Simulation summary

crystal; space group; method; result; expt.
Fe1 Mn1 Sn1 Ta1; F-43m; r²SCAN; "C11 218 GPa; C12 108 GPa; C44 106 GPa"; -
Pd4 Pt1 Sc5; P4/mmm; r²SCAN; "partial DOS of Sc 3d states at E_F per eV and Sc atom 0.63; partial DOS of Pd 4d states at E_F per eV and Pd atom 0.19; partial DOS of Pt 5d states at E_F per eV and Pt atom 0.22"; -
Ag1 Ir1 La2 Mg4; Amm2; r²SCAN; "interband ε_2 at 3 eV 11; interband ε_2 at 5 eV 5.0"; -
Ag1 In8 Mg2; P4/mmm; r²SCAN; "CIELAB lightness 95; color coordinate a* 0.00; color parameter b* 0.00; CIELAB chroma C* 0.00"; -
Cs3AcTh2Te6; C2/m; r²SCAN+rVV10; "5f-projected electron count per Th site in the occupied bands 0.5; thorium 5f band centre (filled states only, Fermi level at zero) -2.75 eV; 5s-projected electron count per Te site in the occupied bands 1.7; tellurium 5s band centre (filled states only, Fermi level at zero) -11.96 eV; 5p-projected electron count per Te site in the occupied bands 4.6; tellurium 5p band centre (filled states only, Fermi level at zero) -3.47 eV"; -
AgSeS; P2/m; r²SCAN; formation energy per atom -0.07 eV/atom; -
Bi4 In2 Ra3; C2/m; r²SCAN+rVV10; "interband ε_2 at 0.5 eV 7.4; interband ε_2 at 0.75 eV 9.0; interband ε_2 at 1 eV 16; interband ε_2 at 1.25 eV 14; interband ε_2 at 1.5 eV 11; interband ε_2 at 2 eV 13"; -
Ge1 N1 O2; Pm; r²SCAN+rVV10 shifted to the HSE06 gap; "RI (long-wavelength limit) 1.63; high-frequency dielectric constant 2.65; n(589 nm) 1.64; double refraction at long wavelengths 0.070; Δn(589 nm) 0.073; Abbe number V_d 53"; -
cubic perovskite barium zirconate; -; r²SCAN; "B/G ratio 1.63; v_l 6.94 km s⁻¹; S-wave velocity V_S 4.04 km s⁻¹; v_m 4.48 km s⁻¹; Debye temperature θ_D 542 K; minimum lattice contribution to the thermal conductivity 1.4 W/m-K"; Debye temperature 544 K (from elastic constants, ultrasonic pulse echo)
Cs2NaLuF6; Fm-3m; r²SCAN + SOC; "spin-orbit-induced spin splitting in the valence band 0.00 meV; spin-splitting parameter α of the valence band 0.00 eV Å; spin splitting of the conduction band 0.00 meV; linear spin-splitting coefficient of the conduction band 0.00 eV Å"; -
Ca3SiO4Br2; P-1; r²SCAN; "Bader volume averaged over Ca sites 13.0 Å³; Bader volume averaged over Si sites 2.8 Å³; Bader volume averaged over O sites 16.2 Å³; Bader volume averaged over Br sites 36.2 Å³"; -
Co2Pd5Pt4; P2/m; r²SCAN; net magnetic moment μ 0.69 μB/atom; -
Ca3 Pd4 Si2; C2/m; r²SCAN; "electric field gradient V_zz at Si 3.43 ×10²¹ V/m²; quadrupole asymmetry parameter for silicon 0.11"; -
Ni1 Pt1 Rh1 Ru1; I-4m2; r²SCAN; "nearest-neighbour bond length d(Ni–Ru) 2.65 Å; nearest-neighbour bond length d(Rh–Pt) 2.65 Å"; -
F6 Ga1 Si1 Tl1; P3m1; r²SCAN + SOC; "spin-orbit-induced spin splitting in the valence band 5 meV; spin splitting of the conduction band 480 meV"; -
Al1 Au1 Ca2; Amm2; r²SCAN; ρλ figure of merit along the worst transport axis 23.1 ×10⁻¹⁶ Ω m²; -